Benchmark for C5H10N2O2 (P21/c)

Volume. Calculations give 8.52 Å³/atom with r2SCAN+rVV10. In the lab it is 9.00 Å³/atom (296 K, diffraction).